Calculated properties

Within PET-OMat-S (machine-learned potential), In₃GaNAs₃ in R3m, no. 160 is found to have an atomic volume of 25 A^3/atom.
Measurements on unstrained Fe2O3 (C2/c) find a volume of 10.07 Å³/atom (293 K, diffraction). Within GGA-PBEsol, Fe2O3 in R-3c (-1.5% biaxial strain in the (0001) plane) is found to have an atomic volume of 8 A^3/atom.
Within DFT-LDA, Al₃In in Pm3̄m, no. 221 (biaxially strained by +0.75% in the (111) plane) is found to have an atomic volume of 18 A^3/atom.
Re2SSe3 in P3m1 was studied in PBE+D3(BJ), where its atomic volume equals 18 A^3/atom.
Sr₃GeSe₄ in Pm3̄m, no. 221 was studied in revPBE, where its atomic volume equals 30 A^3/atom.
SnGeSSe₃ in P3m1, no. 156 (uniaxial [11̄00] strain of +1%) was studied in r2SCAN+D3(BJ), where its atomic volume equals 24 A^3/atom.
Within MACE-MPA-0 (machine-learned potential), In₂NiAg₂Cu₇ in Pmm2, no. 25 is found to have an atomic volume of 15 A^3/atom.
Zr₃Ta₃Mo₂Si₄ in Amm2, no. 38 was studied in r2SCAN meta-GGA, where its atomic volume equals 17 A^3/atom.